DFT results

## W2TiSe4Te2 (P3m1)
rVV10 results
mean density of states in a window of roughly ±0.2 eV centred on EF: 0.425 states/eV per atom

## In4AlAsSb4 (R3m), (0001) in-plane biaxial strain of -1.5%
r2SCANh results
calculated band-gap energy: 0.18 eV

## CsMg3ZnPAs2 (Pmm2), (010) in-plane biaxial strain of -0.5%
MACE-MPA-0+D3(BJ) (machine-learned potential) results
total energy per atom referenced to zero strain: 0.227 meV atom⁻¹
mean in-plane stress (negative in compression): -0.309 GPa

## Cu3In2 (Fddd)
DFT (PBEsol) results
V/N: 16.1 A^3/atom

## In2Ge2S7 (Fd-3m)
DFT (PBEsol) results
E_f: -0.18 eV atom⁻¹

## ordered Si0.25Ge0.75 (P-4m2)
HSEsol results
calculated band-gap energy: 0.89 eV

## PdAg6Au2In3 (P3m1)
MACE-MPA-0 (machine-learned potential) results
remark: without LO-TO splitting
highest-frequency Γ mode without LO–TO splitting: 135 1/cm

## PuRhIn (P-62m)
DFT (r2SCAN) results
remark: not the ground state
V/N: 21.6 A^3/atom

## Li2WS4 (I-42m)
DFT-LDA results
calculated band-gap energy: 1.62 eV

## TaHf2S4Se2 (P3m1)
RPA@r2SCAN results
remark: doubtful: it includes the strain energy of another functional's geometry
E_f: -1.35 eV atom⁻¹

## CsGeI2Br (Pmmm)
DFT (r2SCAN) results
ρ: 4.546 g/cm3
average nearest-neighbor distance ⟨dNN⟩: 3.120 Å
cell parameter a: 4.411 Å
unit cell dimension b: 5.479 Å
lattice parameter c: 8.150 Å
average distance from the Ge site to its 6 nearest neighbors: 2.941 Å

## MgCdSn4O6 (Pm), (001) biaxial strain, ε∥ = +2%, ε⊥ = 0
HSE06+D3(BJ) results
calculated Eg (direct): 1.712 eV

## Si2C3 (R3m), at 2 GPa
r2SCAN+rVV10 results
average nearest-neighbor distance ⟨dNN⟩: 1.725 Å
distance from carbon to the closest atom in its first coordination shell: 1.540 Å
longest center-to-vertex distance in the C coordination polyhedron: 1.887 Å

## ZrTaPt8 (Cmmm)
MACE-MPA-0 (machine-learned potential) results
isotropic shear modulus μ (Hill approximation): 56.55 GPa
Young's modulus (Voigt–Reuss–Hill average): 156.2 GPa
Poisson's ratio (Hill): 0.381
polycrystalline longitudinal sound velocity: 3.970 km s⁻¹
vt (polycrystal): 1.742 km s⁻¹
θD from the mean sound velocity: 230.8 K

## MgCu2F8 (I422)
DFT (PBEsol) results
absorption edge at α = 10 μm⁻¹: 1.404 eV
R at 589 nm: 14.39 %
index of refraction at 589 nm: 1.975
optical constant k at λ = 589 nm: 0.614
index of refraction at 193 nm: 1.072
optical constant k at λ = 193 nm: 0.023

## CuV2O6 (P-1), +2% uniaxial strain along [001]
PBEsol+SOC results
maximum local spin moment: 0.564 μ_B
maximum absolute site-resolved orbital moment m_orb: 0.046 μ_B
expt.: CuV2O6 (P-1): ordered moment = 0.72 μB (for Cu, assuming one of two possible magnetic structures, extrapolated to 0 K, by neutron diffraction, on a powder)

## Pb4Zn2S3Se3 (C2/m)
DFT (r2SCAN) results
electron effective mass m*: 0.26 m0

## Zn5HgSe3Te3 (P3m1), at 1.5 gigapascals
HLE16 results
absorption edge at α = 10 μm⁻¹: 3.066 eV
R at 589 nm: 21.41 %
index of refraction at 589 nm: 2.708
optical constant k at λ = 589 nm: 0.188
index of refraction at 193 nm: 2.305
optical constant k at λ = 193 nm: 1.580

## KMgBiBr6 (P312), at 3 gigapascals
BLYP results
remark: doubtful
direction-averaged hole mass mh (harmonic mean): 2.857 m0

## tetragonal dimolybdenum boride (I4/mcm), uniaxially strained by -0.5% along [001]
DFT (PBEsol) results
mean density of states in a window of roughly ±0.2 eV centred on EF: 0.697 states/eV per atom
total energy per atom referenced to zero strain: 0.371 meV atom⁻¹
σ (uniaxial, tension positive): -1.832 GPa

## Au3AgSn3 (Cm), +1% biaxial strain in the (100) plane
DFT (r2SCAN) results
calculated band-gap energy: 0.00 eV

## MoReS4 (P2_1/m), at 8 gigapascals
r2SCAN+D3(BJ) results
longest center-to-vertex distance in the S coordination polyhedron: 2.469 Å
volumetric change: -10.62 %

## TaMoN2 (P-6m2)
optB88-vdW results
calculated band-gap energy: 0.00 eV

## PbSn4S2Te3 (I4/mmm)
PET-MAD-S 1.6 (machine-learned potential) results
E_f: -0.32 eV atom⁻¹